Computed values

Q: What does DFT-r2SCAN give for HgAuTaTi₂C₂(001) surface (space group P2/m, No. 10)?
A: The adsorption energy of whole H2O in r2SCAN is -0.29 eV.

Task: estimate the DFT-r2SCAN result for Al₂SmNdO₆ (space group R32, No. 155).
Answer: formation energy -3.59 eV/atom

Q: What does r2SCAN+rVV10 give for SnCaTe₂(100) surface (space group Fd3̄m, No. 227)?
A: The ionization potential is 4.55 eV.

Q: What does PBE0 give for WLaCaLiO₆ (space group Pc, No. 7)?
A: The volume is 12.2 Å³/atom.

Q: What does DFT-r2SCAN give for CoNi8Cu6 (space group I4/m)?
A: The bulk modulus is 193 GPa.

Task: estimate the DFT-HSE06 result for ZrRhCuS₄ (space group P4₁22, No. 91).
Answer: calculated band gap 1.55 eV

Task: estimate the HSEsol result for Al₄Ga₂AuCu₅O₁₂ (space group P2/m, No. 10).
Answer: volume 10.2 Å³/atom

Q: What does G0W0@r2SCAN give for CdRa₂O₃ (space group Cmc2₁, No. 36)?
A: The calculated band gap by G0W0 is 2.56 eV.

Task: estimate the DFT-r2SCAN result for Na₂₃InC₁₂N₂₄ (space group Cm, No. 8).
Answer: magnetic moment 0.00 μB/atom

Task: estimate the DFT-HSE06 result for rubidium iodate (space group R3m, No. 160).
Answer: calculated band gap 3.97 eV
When it is measured, the band gap is 4.0 eV (powder).

Q: What does DFT-r2SCAN give for the (001) surface of La5NSe4 (space group I4/m)?
A: The work function is 2.33 eV.

Task: estimate the DFT-HSE06 result for strontium metatantalate (space group I4/mmm, No. 139).
Answer: calculated least direct gap 3.73 eV, density 7.36 g/cm³ and energy above competing phases 46 meV/atom
As measured, SrTa2O6 (orthorhombic, Pnma) has a band gap of 4.4 eV.

Q: What does r2SCAN+rVV10 give for Sn₂Sr₃Se₅ (space group C2/m, No. 12)?
A: The formation energy is -1.57 eV/atom.

Q: What does DFT-r2SCAN give for Pd₄Li(121) surface (space group I4/m, No. 87)?
A: The surface energy is 1.38 J/m2.

Task: estimate the r2SCAN+rVV10 result for ZnMoO4 (space group P2/c).
Answer: density 5.79 g/cm³, energy above competing phases -60 meV/atom and cohesive energy 5.21 eV/atom
Experiment gives ZnMoO4 (P-1) a density of 4.34 g/cm³.

Task: estimate the r2SCAN+rVV10 result for SrNaRb₃Cl₆ (space group R3̄c, No. 167).
Answer: volume 30.8 Å³/atom